Simulation summary

Calculations on OsRh3B8 (Amm2) with rev-vdW-DF2 yield an average DOS within approximately ±0.4 eV of the Fermi level of 0.408 states/eV per atom. With GGA-PBE, we obtain for dhcp Co (P63/mmc) (remark: doubtful: it includes the strain energy of another functional's geometry) a total-energy difference E − E_I4/mmm of -79.15 meV/atom. Calculations on a sheet of Cd2SSe with r²SCAN (remark: doubtful) yield an ionization potential (IP) of 5.20 eV. Calculations on KSn₂AsBr₂ (#187) with HSE06 yield a calculated Eg of 0.00 eV. With optB88-vdW, we obtain for TiSSe (#10) (remark: doubtful) an average DOS within approximately ±0.2 eV of the Fermi level of 0.200 states/eV per atom. Calculations on ordered Sc₀.₅Al₀.₅N (#166) (ε_biax = +2% in the (112̄0) plane) with vdW-DF-cx (remark: doubtful) yield an average electron effective mass of 0.38 m_0. With PET-OMat-S (machine-learned potential), we obtain for ordered Cd₀.₅Hg₀.₅BeS₂ (#156) an atomic volume of 20.1 Å³/atom. Calculations on CoNi₃Si₈ (#123) with SevenNet-l3i5 (machine-learned potential) yield an atomic volume of 13.2 Å³/atom. With GW (G0W0@PBE), we obtain for rutile SnO2 (P42/mnm) a calculated direct gap Eg,dir of 1.908 eV. Measurements on it find a band gap of 3.5 eV (n-type electrode). With PW91, we obtain for CsYTi₂O₆ (#123) (remark: doubtful: it includes the strain energy of another functional's geometry) a ΔHf of -2.87 eV per atom. With GGA-PBE, we obtain for NaAgTe (#129) (remark: without LO-TO splitting) a top zone-centre optical mode of 133 cm-1. Calculations on trigonal K₂GeF₆ (-0.75% [0001] uniaxial strain) with GGA-PBEsol yield an average electron effective mass of 0.67 m_0. Calculations on IrPtSi₂ (#11) (ε_biax = +1% in the (010) plane) with revPBE yield an average DOS within approximately ±0.2 eV of the Fermi level of 0.153 states/eV per atom. With r²SCAN, we obtain for TaNb₂VO₁₀ (#6) an atomic volume of 13.2 Å³/atom. Calculations on kyanite (Al₂SiO₅) with GGA-PBEsol yield a ΔHf of -3.03 eV per atom. Measurements on Al2SiO5 (P-1) find a formation enthalpy of -2591.7 kJ/mol, or -3.3577 eV/atom (kyanite, 298.15 K). With GGA-PBE, we obtain for LiO₄I (#88) a lowest q = 0 optical phonon frequency ν_opt (minus sign if imaginary) of 34.55 cm-1, an average high-frequency dielectric constant of 2.956, a directionally averaged long-wavelength refractive index of 1.719 and a birefringence Δn (ne − no) of 0.010. Calculations on layered perovskite Sr2MoO4 (I4/mmm) (at 4 GPa) with GGA-PBE yield an average DOS within approximately ±0.2 eV of the Fermi level of 0.361 states/eV per atom. Calculations on an atomically thin sheet of Sn₃PbS₂Se₂ with optB88-vdW (remark: doubtful) yield a conduction band minimum below the vacuum level of 3.30 eV. With rev-vdW-DF2, we obtain for W2Sn2Se3Te5 (P3m1) a ΔHf of -0.06 eV per atom. Calculations on In₂AlSb₃ (#156) (-1% [112̄0] uniaxial strain) with PET-MAD-S 1.6 (machine-learned potential) yield an atomic volume of 32.9 Å³/atom. Calculations on NbAlN₂ (#174) with GGA-PBEsol yield an atomic volume of 10.6 Å³/atom. With GGA-PBEsol, we obtain for CoCuAl₂ (#123) a C13 of 136.3 GPa, a C33 of 184.4 GPa, a C44 of 124.5 GPa, a Poisson's ratio νH in the Hill approximation of 0.289, a longitudinal wave speed cL in a polycrystal of 6.580 km/s and a transverse sound velocity vt of the polycrystalline aggregate of 3.587 km/s. Calculations on cubic CsSnBr₃ (ε_biax = +0.5% in the (110) plane) with GLLB-SC yield a mh* (harmonic average over directions) of 0.088 m_0. With LDA, we obtain for BaSrSbCl (P4/mmm) (on the lattice of BaSrAsCl) an average DOS within approximately ±0.2 eV of the Fermi level of 0.147 states/eV per atom. Calculations on In₄GaAlN₆ (#156) with GFN1-xTB (tight binding) (remark: without LO-TO splitting) yield a top zone-centre optical mode of 512 cm-1. Calculations on ReO3-type WO₃ with MACE-MPA-0 (machine-learned potential) yield an atomic volume of 14.4 Å³/atom. In experiments on WO3 (P21/c), the volume is 13.22 Å³/atom (diffraction). With MACE-MPA-0+D3(BJ) (machine-learned potential), we obtain for Cu6Hg3As4S12 (R3) (-1.5% uniaxial strain along [0001]) an atomic volume of 20.0 Å³/atom. In the lab, unstrained Cu6Hg3As4S12 (R3) shows a volume of 20.31 Å³/atom (diffraction). With GGA-PBE, we obtain for CuGaCr4S8 (F-43m) a maximum spin magnetic moment on a single atom of 2.668 μ_B. In experiments on it, the ordered moment is 2.47 μB (for Cr, 2 K, powder neutron diffraction). Calculations on NbS₂Cl₂ (#12) (-1.6% [100] uniaxial strain) with PBE+D3(BJ) (remark: doubtful) yield a mh* (harmonic average over directions) of 2.222 m_0. With GGA-PBE, we obtain for 4H-Si a calculated Eg of 0.60 eV. As measured, Si (phase not stated) has a band gap of 1.12 eV (near room temperature). With GGA-PBEsol, we obtain for ordered Y₃Sc₀.₅Ga₀.₅N₄ (#10) ((001) in-plane biaxial strain of +2.4%, no out-of-plane cell relaxation) (remark: doubtful: the gap is so narrow that the bands may be inverted) an average electron effective mass of 0.20 m_0. With GGA-PBEsol, we obtain for YLu₂F₉ (#164) a lowest q = 0 optical phonon frequency ν_opt (minus sign if imaginary) of 32.08 cm-1 and an average high-frequency dielectric constant of 2.415.